Simulation summary

At the rVV10 level, alpha-germanium(II) selenide shows a V/N of 25.0 Å3/atom. Measurements on it find a volume of 22.91 Å³/atom (diffraction). According to MACE-MPA-0 (machine-learned potential), tetragonal YNbO₄ (yttrium orthoniobate) in #115 (remark: without LO-TO splitting) has a highest-frequency Γ mode without LO–TO splitting of 630 1/cm. Experimentally, YNbO4 (M fergusonite (monoclinic), C2/c) has a highest zone-centre phonon of 832 cm⁻¹ (Raman-active modes only, Raman spectroscopy). At the DFT (PBEsol) level, monoclinic MoMnB₈ in #10 shows a V/N of 7.8 Å3/atom. At the DFT (PBE) level, orthorhombic NbMoRuCo in #47 ((001) plane strained biaxially by -2.4%) shows a mean density of states in a window of roughly ±0.2 eV centred on EF of 1.042 states/eV per atom, an average Fermi velocity of 4.320 10⁵ m/s and a ⟨σ∥⟩ (tension positive) of -6.589 GPa. According to PBE+D3(BJ)-ATM, tetragonal NbO₂ (niobium(IV) oxide) in #141 ((001) plane strained biaxially by -1.5%) has a V/N of 11.5 Å3/atom. Experimentally, unstrained NbO2 (I41/a) has a volume of 11.71 Å³/atom (diffraction). According to PW91, rhombohedral barium metatitanate has a V/N of 13.4 Å3/atom. As measured, it has a volume of 12.84 Å³/atom (diffraction). At the WC level, hcp Sn in P63/mmc (at 4.5 GPa) shows a V/N of 24.5 Å3/atom. In experiments on Sn (I41/amd) at ambient pressure, the volume is 27.06 Å³/atom (298 K, diffraction). According to HSE06@PBE, orthorhombic Tl₂InI₃ in #65 (under 1.5 GPa) has a calculated E_gap of 1.04 eV. According to DFT (PBEsol), CuZnO2 in P3m1 has a V/N of 11.5 Å3/atom. At the DFT (PBE) level, orthorhombic FeCoB₂ in #31 ((010) plane strained biaxially by -1%) shows a longest Fe bond length in the first coordination shell of 2.155 Å and a strain component in the direction normal to (010) of 1.206 %. According to DFT (PBE), TaNbN2 in P-6 (-1.5% biaxial strain in the (0001) plane) has a mean density of states in a window of roughly ±0.4 eV centred on EF of 0.130 states/eV per atom, an elastic strain energy of 10.50 meV per atom and a ⟨σ∥⟩ (tension positive) of -9.818 GPa. According to MACE-MPA-0 (machine-learned potential), rhombohedral TiCr₃O₆ in #146 has a V/N of 10.7 Å3/atom.